First-principles data

Formula	Symmetry	System	Theory	Remark	Highest zone-center phonon [cm-1]	experimental value
Ge2SeTe	P4/mmm	at 1 GPa	PET-MAD-S 1.6 (machine-learned potential)	without LO-TO splitting	90	-
GeBiSbS4	I-4m2, #119	-	DFT (PBE)	without LO-TO splitting	228	-
NiCoSi2As2	R3m, #160	-	PET-OMat-S (machine-learned potential)	doubtful: it relaxed to a cell whose proportions differ from the given one's by over 8%; without LO-TO splitting	298	-
GaInCu2O4	P-6m2, #187	-	DFT (PBE)	without LO-TO splitting	691	-
Nb2MgLi2O7	I4/mmm, #139	-	MACE-MPA-0 (machine-learned potential)	without LO-TO splitting	808	-
Ni2Mo	I4/mmm, #139	-	PET-OMat-S (machine-learned potential)	without LO-TO splitting	244	-
Mo2W	P-3m1, #164	+1.2% uniaxial strain along [0001]	EAM (force field)	without LO-TO splitting	255	-
NbTaK2O6	Fm-3m, #225	-	DFT (PBEsol)	without LO-TO splitting	900	-
CuPt-ordered GaAlAs2	R3m	+1.5% uniaxial strain along [0001]	r2SCAN meta-GGA	without LO-TO splitting	358	-
AgSrAs	P6_3/mmc, #194	+2.4% uniaxial strain along [1-100]	DFT-LDA	doubtful: differences from other cells or methods may come from unequal k-meshes, smearings or other settings; without LO-TO splitting	186	-
Ni3IrGeSi3	Pm, #6	-	SevenNet-l3i5 (machine-learned potential)	without LO-TO splitting	375	-
MgGe3Zn2O6	P3m1, #156	-	DFT (PBE)	without LO-TO splitting	661	-
InAl3N4	P3m1	-0.5% biaxial strain in the (0001) plane	DFT (PBEsol)	without LO-TO splitting	812	-
SnS2	-	sheet	r2SCAN+SOC	without LO-TO splitting	368	-
Mn2Cl3Br3	-	free-standing 2D crystal	DFT (PBE)	without LO-TO splitting	286	-
hexagonal La2O3	P-3m1	-2.4% biaxial strain in the (0001) plane	MS2	without LO-TO splitting	446	unstrained La2O3 (P-3m1): highest zone-centre phonon 408 cm⁻¹ (single crystal, Raman spectroscopy)
Sc2GaAlN4	P4/mmm	-	PET-OMat-S+D3(BJ) (machine-learned potential)	without LO-TO splitting	736	-
CuInW2O8	P2	-	DFT (PBE)	without LO-TO splitting	838	-
LaAlO3 (lanthanum aluminate)	I4/mcm, #140	-1.5% uniaxial strain along [001]	PET-MAD-S 1.6 (machine-learned potential)	without LO-TO splitting	788	-
B1 zirconium nitride	-	-	r2SCAN meta-GGA	without LO-TO splitting	487	-
ZrBe12	I4/mmm, #139	-	DFT (PBE)	doubtful; without LO-TO splitting	867	-
BeSnSe2	R-3m, #166	-	DFT (PBEsol)	without LO-TO splitting	296	-
InS	-	sheet	optB88-vdW	without LO-TO splitting	285	-
LuTaO4 (lutetium tantalate)	P-4m2, #115	-	DFT (PBE)	without LO-TO splitting	647	-
GaAg	Pm-3m, #221	on the lattice of IrGa	PET-MAD-S 1.6 (machine-learned potential)	without LO-TO splitting	206	-
Si2GeSn	P-4m2, #115	-	DFT-LDA	without LO-TO splitting	377	-
wurtzite cadmium sulfide	P6_3mc, #186	+3% uniaxial strain along [11-20]	Stillinger-Weber (force field)	without LO-TO splitting	379	CdS (F-43m): highest zone-centre phonon 246 cm⁻¹ (film, 4.1 nm, 100 K, in situ resonant Raman)
WS2 (tungsten disulfide)	P6_3/mmc, #194	-2% biaxial strain in the (0001) plane	DFT-LDA	without LO-TO splitting	451	unstrained WS2 (P63/mmc): highest zone-centre phonon 438.3 cm⁻¹ (powder, 300 K, infrared reflectance)
NbTa5	Pmm2, #25	-	PET-OMAD-S (machine-learned potential)	without LO-TO splitting	185	-
BiPSeTe2	R3m, #160	-	PET-OMat-S+D3(BJ) (machine-learned potential)	without LO-TO splitting	292	-
YAl2	Fd-3m	+1% biaxial strain in the (001) plane, other dimensions held	PET-MAD-S 1.6 (machine-learned potential)	without LO-TO splitting	350	-
SnZrSr2O6	I4/m, #87	-	DFT (PBE)	without LO-TO splitting	751	-